When InAl3As2Sb2 in R3m (+3% biaxial strain in the (0001) plane, other dimensions held) is calculated with PBEsol (remark: without LO-TO splitting), the highest zone-center phonon frequency is 342 cm⁻¹. We ran PBEsol on KNaO in Cmce (remark: without LO-TO splitting) and found that its highest zone-center phonon frequency is 392 cm⁻¹. When hexagonal Sc2O3 in P63/mmc (in the unit cell of In2O3) is calculated with HSE06 (remark: without LO-TO splitting), the highest zone-center phonon frequency is 606 cm⁻¹. As measured, unstrained Sc2O3 (Ia-3) has a highest zone-centre phonon of 669 cm⁻¹ (powder, Raman). When rhombohedral SnSe2 in R-3m (at 6 GPa) is calculated with vdW-DF3-opt1 (remark: without LO-TO splitting), the highest zone-center phonon frequency is 247 cm⁻¹. When tetragonal Al3ZnIn2 in P4/mmm is calculated with HSE06 (remark: without LO-TO splitting), the highest zone-center phonon frequency is 209 cm⁻¹. We ran MACE-MPA-0 (machine-learned potential) on trigonal ordered Mg0.25Hg0.75S in P3m1 ([1-100]–[0001] shear strain: +4.5%) (remark: without LO-TO splitting) and found that its highest zone-center phonon frequency is 308 cm⁻¹. We ran PBEsol on ZnGa2SiAs4 in I-42m (+2% biaxial strain in the (100) plane, other dimensions held) (remark: without LO-TO splitting) and found that its highest zone-center phonon frequency is 360 cm⁻¹. When ScNi2Ge2 in I4/mmm (on the lattice of ScNi2Si2) is calculated with SevenNet-0 (machine-learned potential) (remark: without LO-TO splitting), the highest zone-center phonon frequency is 299 cm⁻¹. We ran PBEsol on rhombohedral HgBiP in R3m (remark: without LO-TO splitting) and found that its highest zone-center phonon frequency is 235 cm⁻¹. We ran PET-OMAD-S (machine-learned potential) on cubic MgPd2As in Fm-3m (remark: without LO-TO splitting) and found that its highest zone-center phonon frequency is 257 cm⁻¹. When cubic In4BiSb3 in P-43m is calculated with optB88-vdW (remark: without LO-TO splitting), the highest zone-center phonon frequency is 158 cm⁻¹. When tetragonal Sc2ZnGeN4 in I-4 is calculated with MACE-MPA-0 (machine-learned potential) (remark: without LO-TO splitting), the highest zone-center phonon frequency is 632 cm⁻¹.